Sc3O in P6322 (+1% biaxial strain in the (0001) plane) was studied in DFT (r2SCAN), where its unit-cell parameter a equals 5.706 Å, its lattice constant c equals 5.187 Å, its density equals 3.426 g cm⁻³, its mean nearest-neighbour distance equals 2.259 Å, its shortest bond length from O to its first coordination sphere equals 2.259 Å and its longest O–neighbour distance in the first coordination sphere equals 2.259 Å. Within DFT-PBEsol, NiSi4Ta2Ti in Pmm2, no. 25 is found to have a unit-cell parameter a of 3.389 Å, a cell length b of 7.413 Å, a lattice constant c of 4.544 Å, a density of 8.447 g cm⁻³, a mean nearest-neighbour distance of 2.485 Å and a shortest bond length from Ti to its first coordination sphere of 2.574 Å. HgN6 in P21/c, no. 14 ((100) plane strained biaxially by -1.5%) was studied in rev-vdW-DF2, where its unit-cell parameter a equals 3.873 Å, its cell length b equals 16.25 Å, its lattice constant c equals 7.825 Å, its density equals 4.083 g cm⁻³, its mean nearest-neighbour distance equals 1.307 Å and its shortest bond length from N to its first coordination sphere equals 1.153 Å. orthorhombic erbium nickelate was studied in PBE+U, where its unit-cell parameter a equals 5.636 Å, its cell length b equals 7.395 Å and its lattice constant c equals 5.170 Å. Within r²SCAN+D3(BJ), TlGaSeTe in P-6m2 is found to have a unit-cell parameter a of 4.069 Å, a lattice constant c of 16.91 Å, a density of 6.584 g cm⁻³, a mean nearest-neighbour distance of 2.665 Å, a shortest bond length from Ga to its first coordination sphere of 2.446 Å and a longest Ga–neighbour distance in the first coordination sphere of 2.555 Å. Sb3Sc2Y in I4/mmm, no. 139 was studied in DFT-PBEsol, where its unit-cell parameter a equals 4.193 Å, its lattice constant c equals 17.71 Å, its density equals 5.803 g cm⁻³ and its mean nearest-neighbour distance equals 2.911 Å. Within DFT (r2SCAN), CaB4O7 in Cmcm (+1.2% biaxial strain in the (001) plane) is found to have a unit-cell parameter a of 11.17 Å, a cell length b of 7.004 Å, a lattice constant c of 5.175 Å, a density of 3.204 g cm⁻³, a mean nearest-neighbour distance of 1.524 Å and a shortest bond length from B to its first coordination sphere of 1.409 Å. SnPdTe3Se in P3m1 (-0.75% biaxial strain in the (0001) plane) was studied in DFT (r2SCAN), where its unit-cell parameter a equals 4.051 Å, its lattice constant c equals 11.38 Å, its density equals 7.049 g cm⁻³, its mean nearest-neighbour distance equals 2.796 Å, its shortest bond length from Te to its first coordination sphere equals 2.683 Å and its longest Te–neighbour distance in the first coordination sphere equals 3.548 Å. Within hybrid DFT (HSE06), Al4In2PSb5 in Cm, no. 8 ((001) plane strained biaxially by -1.2%) is found to have a unit-cell parameter a of 22.40 Å, a cell length b of 4.322 Å, a lattice constant c of 7.618 Å, a density of 4.660 g cm⁻³, a mean nearest-neighbour distance of 2.586 Å and a shortest bond length from P to its first coordination sphere of 2.377 Å. As2AuIn in C2/m, no. 12 ((001) plane strained biaxially by -0.8%) was studied in DFT (r2SCAN), where its unit-cell parameter a equals 11.48 Å, its cell length b equals 3.656 Å, its lattice constant c equals 4.427 Å, its density equals 8.619 g cm⁻³, its mean nearest-neighbour distance equals 2.584 Å and its shortest bond length from As to its first coordination sphere equals 2.469 Å. arsenic pentachloride in C2/m, no. 12 (under an applied pressure of 1.5 GPa) was studied in HSE06+D3, where its unit-cell parameter a equals 15.51 Å, its cell length b equals 7.850 Å, its lattice constant c equals 8.792 Å, its density equals 2.768 g cm⁻³, its mean nearest-neighbour distance equals 2.185 Å and its shortest bond length from As to its first coordination sphere equals 2.077 Å. Co4Ge2LaSc3Si2 in I4mm, no. 107 ((001) plane strained biaxially by -2%) was studied in DFT (r2SCAN), where its unit-cell parameter a equals 5.341 Å, its lattice constant c equals 14.06 Å, its density equals 5.885 g cm⁻³, its mean nearest-neighbour distance equals 2.460 Å, its shortest bond length from Si to its first coordination sphere equals 2.276 Å and its longest Si–neighbour distance in the first coordination sphere equals 2.290 Å. Co2FeGa3 in P4/mmm, no. 123 ((001) plane strained biaxially by +3%) was studied in DFT-PBEsol, where its unit-cell parameter a equals 2.929 Å, its lattice constant c equals 8.281 Å, its density equals 8.949 g cm⁻³, its mean nearest-neighbour distance equals 2.481 Å, its shortest bond length from Fe to its first coordination sphere equals 2.480 Å and its longest Fe–neighbour distance in the first coordination sphere equals 2.480 Å. As measured, unstrained SiO2 (phase not stated) has a density of 2.66 g/cm³ (specific gravity). As measured, unstrained SiO2 (β-tridymite (intermediate), P6322) has a = 5.01 Å. silica in P6322, no. 182 (under uniaxial strain of -0.8% in the [11-20] direction) was studied in hybrid DFT (HSE06), where its unit-cell parameter a equals 5.075 Å, its lattice constant c equals 8.561 Å, its density equals 2.096 g cm⁻³, its mean nearest-neighbour distance equals 1.605 Å, its shortest bond length from O to its first coordination sphere equals 1.601 Å and its longest O–neighbour distance in the first coordination sphere equals 1.609 Å. When GeOSr3 (Pnma) is measured, a = 7.15, b = 10.1, c = 7.13 Å (X-ray diffraction, on the paper's own axes). Within DFT (r2SCAN), inverse perovskite GeOSr3 in Pnma, no. 62 (under an applied pressure of 2 GPa) is found to have a unit-cell parameter a of 7.064 Å, a cell length b of 10.00 Å, a lattice constant c of 7.064 Å, a density of 4.678 g cm⁻³, a mean nearest-neighbour distance of 2.656 Å and a shortest bond length from Ge to its first coordination sphere of 3.153 Å. GeMoSi2Ti4 in Imm2, no. 44 ((001) plane strained biaxially by -1.2%) was studied in DFT (r2SCAN), where its unit-cell parameter a equals 3.636 Å, its cell length b equals 4.209 Å, its lattice constant c equals 15.57 Å, its density equals 5.801 g cm⁻³, its mean nearest-neighbour distance equals 2.657 Å and its shortest bond length from Si to its first coordination sphere equals 2.658 Å. Co4PdPt in Cm, no. 8 (nonmagnetic calculation) was studied in DFT (r2SCAN), where its unit-cell parameter a equals 8.354 Å, its cell length b equals 2.597 Å, its lattice constant c equals 7.179 Å, its density equals 12.57 g cm⁻³ and its mean nearest-neighbour distance equals 2.476 Å. In the lab, unstrained MoB (MoB type, I41/amd) shows a = 3.11 Å. In the lab, unstrained MoB (α, tetragonal, I41/amd) shows a density of 8.77 g/cm³. Within DFT (r2SCAN), tetragonal molybdenum monoboride (under uniaxial strain of -3% in the [001] direction) is found to have a unit-cell parameter a of 3.140 Å, a lattice constant c of 16.46 Å, a density of 8.738 g cm⁻³, a mean nearest-neighbour distance of 2.088 Å, a shortest bond length from Mo to its first coordination sphere of 2.308 Å and a longest Mo–neighbour distance in the first coordination sphere of 2.423 Å. Within hybrid DFT (HSE06), CaOF in C2/m is found to have a unit-cell parameter a of 6.430 Å, a cell length b of 3.926 Å, a lattice constant c of 6.331 Å, a density of 3.150 g cm⁻³, a mean nearest-neighbour distance of 2.051 Å and a ∠(a, c) of the conventional cell of 97.94 degrees. Measurements on unstrained Mg3O8P2 (farringtonite, P21/c) find a density of 2.76 g/cm³. Mg3O8P2 in Cmce, no. 64 ((001) plane strained biaxially by -2%) was studied in DFT (r2SCAN), where its unit-cell parameter a equals 5.767 Å, its cell length b equals 10.69 Å, its lattice constant c equals 8.025 Å, its density equals 3.530 g cm⁻³, its mean nearest-neighbour distance equals 1.645 Å and its shortest bond length from P to its first coordination sphere equals 1.528 Å. Within hybrid DFT (HSE06), IPbSbSe2 in C2/m, no. 12 is found to have a unit-cell parameter a of 14.51 Å, a cell length b of 4.193 Å, a lattice constant c of 10.94 Å, a density of 6.129 g cm⁻³, a mean nearest-neighbour distance of 2.851 Å and a ∠(a, c) of the conventional cell of 92.66 degrees. NbSe4Y in I41/a, no. 88 (under an applied pressure of 4 GPa) was studied in hybrid DFT (HSE06), where its unit-cell parameter a equals 6.454 Å, its lattice constant c equals 14.21 Å, its density equals 5.583 g cm⁻³, its mean nearest-neighbour distance equals 2.475 Å, its shortest bond length from Nb to its first coordination sphere equals 2.392 Å and its longest Nb–neighbour distance in the first coordination sphere equals 2.392 Å. Within DFT (r2SCAN), Y4SiO8 in C2/m is found to have a unit-cell parameter a of 13.71 Å, a cell length b of 3.328 Å, a lattice constant c of 9.832 Å, a density of 4.784 g cm⁻³, a mean nearest-neighbour distance of 2.025 Å and a ∠(a, c) of the conventional cell of 127.7 degrees. Within HSE06+D3, trifluoroiodomethane in Cmc21, no. 36 ((010) plane strained biaxially by +0.75%) is found to have a unit-cell parameter a of 8.150 Å, a cell length b of 10.77 Å, a lattice constant c of 4.958 Å, a density of 2.991 g cm⁻³, a mean nearest-neighbour distance of 1.495 Å and a shortest bond length from C to its first coordination sphere of 1.334 Å. Within DFT (r2SCAN), C4HfNbTaW in Cm, no. 8 (under uniaxial strain of -1.5% in the [001] direction) is found to have a unit-cell parameter a of 10.53 Å, a cell length b of 3.175 Å, a lattice constant c of 5.404 Å, a density of 12.76 g cm⁻³, a mean nearest-neighbour distance of 2.200 Å and a shortest bond length from Ta to its first coordination sphere of 2.194 Å. In the lab, BaP10Si7 (P1) shows a = 6.154, b = 8.042, c = 8.14 Å (single crystal, single-crystal X-ray diffraction, on the paper's own axes). BaP10Si7 in P1, no. 1 ((001) plane strained biaxially by -1.6%) was studied in hybrid DFT (HSE06), where its unit-cell parameter a equals 6.095 Å, its cell length b equals 7.995 Å, its lattice constant c equals 8.233 Å, its density equals 2.975 g cm⁻³, its mean nearest-neighbour distance equals 2.283 Å and its shortest bond length from P to its first coordination sphere equals 2.181 Å. As measured, LaF3 (P63/mmc) has a = 4.149 Å (290 K, Z=2 subcell). As measured, LaF3 (P-3c1) has a density of 5.941 g/cm³ (single crystal). lanthanum fluoride in P63/mmc, no. 194 was studied in hybrid DFT (HSE06), where its unit-cell parameter a equals 4.157 Å, its lattice constant c equals 7.342 Å, its density equals 5.920 g cm⁻³ and its mean nearest-neighbour distance equals 2.409 Å. Cu6Hf2TaAs6 in P-31m was studied in DFT (r2SCAN), where its unit-cell parameter a equals 6.727 Å, its lattice constant c equals 6.379 Å, its density equals 9.091 g cm⁻³, its mean nearest-neighbour distance equals 2.455 Å, its shortest bond length from As to its first coordination sphere equals 2.390 Å and its longest As–neighbour distance in the first coordination sphere equals 2.730 Å. Measurements on In2Se (phase not stated) at ambient pressure find a density of 6.17 g/cm³. Within DFT-PBEsol, indium(I) selenide in Fmm2, no. 42 (under an applied pressure of 1.5 GPa) is found to have a unit-cell parameter a of 4.405 Å, a cell length b of 11.39 Å, a lattice constant c of 5.983 Å, a density of 6.829 g cm⁻³, a mean nearest-neighbour distance of 2.850 Å and a shortest bond length from In to its first coordination sphere of 2.850 Å. Within DFT (r2SCAN), Ba2OsP2 in I4/mmm, no. 139 (under an applied pressure of 4 GPa) is found to have a unit-cell parameter a of 4.484 Å, a lattice constant c of 14.13 Å, a density of 6.158 g cm⁻³, a mean nearest-neighbour distance of 2.575 Å, a shortest bond length from Os to its first coordination sphere of 2.197 Å and a longest Os–neighbour distance in the first coordination sphere of 2.197 Å. C4Cr4Mo2NbZr in I4mm, no. 107 was studied in DFT (r2SCAN), where its unit-cell parameter a equals 4.413 Å, its lattice constant c equals 14.18 Å, its density equals 7.603 g cm⁻³, its mean nearest-neighbour distance equals 2.009 Å, its shortest bond length from Zr to its first coordination sphere equals 2.207 Å and its longest Zr–neighbour distance in the first coordination sphere equals 2.233 Å. Within DFT (r2SCAN), AgAl5CuPt in P4mm, no. 99 (under uniaxial strain of +0.75% in the [001] direction) is found to have a unit-cell parameter a of 2.822 Å, a lattice constant c of 15.11 Å, a density of 6.920 g cm⁻³, a mean nearest-neighbour distance of 2.676 Å, a shortest bond length from Pt to its first coordination sphere of 2.650 Å and a longest Pt–neighbour distance in the first coordination sphere of 2.822 Å.